According to HSE06@PBE, Ba3HfSn2O9 (P4/mmm, #123) (on the lattice of Sr3HfSn2O9) has a calculated Eg^dir of 4.050 eV.

According to GW (G0W0@PBE), wurtzite GaAs (P63mc, #186) has a calculated Eg^dir of 0.933 eV. Experiment gives GaAs (sphalerite, F-43m) a band gap of 1.42 eV (298 K).

At the RPBE level, InGa4AlP6 (R3, #146) (-1% biaxial strain in the (0001) plane) shows a calculated Eg^dir of 1.650 eV.

According to RPBE, a sheet of SnSe (remark: doubtful: it relaxed to a cell whose proportions differ from the given one's by over 8%) has a calculated Eg^dir of 1.327 eV.

At the DFT-PBE level, Sn3Si5 (P-43m, #215) (-2.4% uniaxial strain along [111]) shows a calculated Eg^dir of 0.420 eV.

According to HSEsol, YTaO4 (P-4m2, #115) has a calculated Eg^dir of 4.191 eV. In the lab, YTaO4 (C2/c) shows a band gap of 5.0 eV (transmittance).

At the DFT-PBE level, anatase HfO2 (I41/amd) shows a calculated Eg^dir of 4.740 eV. In the lab, HfO2 (monoclinic, P21/c) shows a smallest direct gap of 5.61 eV (powder, 300 K, diffuse reflectance).

According to HSE06@PBE, MgCdZn2O4 (Cm, #8) has a calculated Eg^dir of 2.409 eV.

According to HSE06@PBE, Li2CaSiO4 (I-42m, #121) (at 10 GPa) has a calculated Eg^dir of 8.387 eV.

At the HSE06@PBE level, InAlO3 (R3c) shows a calculated Eg^dir of 4.036 eV.

According to DFT-HSE06, HgZnS2 (R3m, #160) has a calculated Eg^dir of 1.476 eV.

According to WC, Bi2TeSe (P3m1) (remark: doubtful: the gap is so narrow that the bands may be crossed or inverted) has a calculated Eg^dir of 0.145 eV.

At the HSE06@PBE level, SnSi3Ge4 (P-43m, #215) (-1% biaxial strain in the (001) plane) shows a calculated Eg^dir of 0.684 eV.

According to PBE+D3(BJ), Ga3B3N5As (Cm, #8) (+2.4% uniaxial strain along [100]) has a calculated Eg^dir of 0.501 eV.

According to vdW-DF-cx, Li4PCl (R-3m, #166) (-1.5% biaxial strain in the (0001) plane) has a calculated Eg^dir of 0.637 eV.

According to HSE06@PBE, WSeTe (P63mc, #186) (+1.5% biaxial strain in the (0001) plane) has a calculated Eg^dir of 1.749 eV.

According to DFT (LDA), K2PdC2 (P-3m1, #164) has a calculated Eg^dir of 1.385 eV. In the lab, it shows a smallest direct gap of 2.55 eV (powder, diffuse reflectance).

According to GW (G0W0@PBE), AlBN2 (R3m, #160) (at 2.5 GPa) has a calculated Eg^dir of 5.496 eV.

According to DFT-HSE06, GeSi9 (R3m, #160) (on the lattice of SnSi9) has a calculated Eg^dir of 1.868 eV.

At the DFT-HSE06 level, SnSiO4 (P2, #3) shows a calculated Eg^dir of 3.998 eV.

According to DFT-r2SCAN, In3GaAl2N6 (Cm, #8) (-1% uniaxial strain along [100]) has a calculated Eg^dir of 1.149 eV.

According to B3LYP, ScAlN2 (C2/m, #12) (-0.8% biaxial strain in the (010) plane) has a calculated Eg^dir of 3.349 eV.

At the DFT-HSE06 level, ScGaAl2N4 (P-42m, #111) (at 5 GPa) shows a calculated Eg^dir of 4.845 eV.

At the PBE0 level, Ba3In2O5F2 (I4/mmm, #139) shows a calculated Eg^dir of 5.141 eV.